alpha-GeTe (space group R3m), shear strain of +2.25% between the [0001] and [1-100] directions
functional: HISS+SOC
theoretical smallest direct gap: 1.196 eV
energy difference ΔE with respect to the unstrained lattice: 1.366 meV atom⁻¹
shear stress τ: 0.697 GPa

monoclinic SiAs (space group C2/m)
functional: HSE06+D3(BJ)
theoretical smallest direct gap: 1.260 eV
experimental value: band gap 1.45 eV (powder, diffuse reflectance)

ordered Ga0.75Al0.25N (space group P-43m), biaxially strained by +2.4% in the (001) plane, cell otherwise fixed
functional: DFT-HSE06
theoretical smallest direct gap: 3.186 eV
experimental value: Ga0.75Al0.25N (alloy, P63mc): band gap 3.95 eV (film, 106 nm, 300 K, spectroscopic ellipsometry)

Ca2SnTe3 (space group Immm), uniaxially strained by +1% along [010]
functional: DFT-HSE06
theoretical smallest direct gap: 1.630 eV

CuC2N3 (space group Cmcm)
functional: HSE06+D3
theoretical smallest direct gap: 4.087 eV

ordered LiTa0.5Nb0.5O3 (space group Imm2)
functional: HISS
theoretical smallest direct gap: 4.856 eV

Ba3STe2 (space group I4/mmm)
functional: SCAN
theoretical smallest direct gap: 1.985 eV

MgAg2SnS4 (space group P-42m)
functional: r²SCAN+D3(BJ)-ATM
theoretical smallest direct gap: 0.957 eV

2H delafossite YCuO2
functional: GW (G0W0 from r²SCAN)
theoretical smallest direct gap: 3.728 eV

K2CdSiS4 (space group C2)
functional: DFT-HSE06
theoretical smallest direct gap: 3.970 eV
Voigt–Reuss–Hill shear modulus: 7.76 GPa
polycrystalline Young's modulus (Hill): 21.37 GPa
Poisson's ratio (Voigt–Reuss–Hill average): 0.377
polycrystalline P-wave velocity: 3.819 km/s
polycrystalline transverse sound velocity: 1.698 km/s

YScIn2N4 (space group P2/m)
functional: r²SCAN0
theoretical smallest direct gap: 4.194 eV

4H-SiC (space group P6_3mc), +2.4% strain along [11-20], no Poisson relaxation
functional: DFT-HSE06
theoretical smallest direct gap: 4.391 eV
experimental value: unstrained SiC (3C, F-43m): smallest direct gap 6.0 eV (298 K)

wurtzite GaP, at 2 gigapascals
functional: PBEsol+D4
theoretical smallest direct gap: 1.405 eV
experimental value: GaP (wurtzite, P63mc): band gap 2.13 eV (nanostructure, 4 K)

Cd4Hg2Se2TeS3 (space group C2), at 4 gigapascals
functional: AK13
theoretical smallest direct gap: 1.566 eV

Zn6S3SeTe2 (space group P3m1)
functional: DFT-HSE06
theoretical smallest direct gap: 1.186 eV
harmonic average of the effective mass of holes over crystal directions: 0.325 m_e

RbInO2 (space group R-3m), uniaxially strained by +1.5% along [0001]
functional: DFT-r2SCAN
theoretical smallest direct gap: 2.847 eV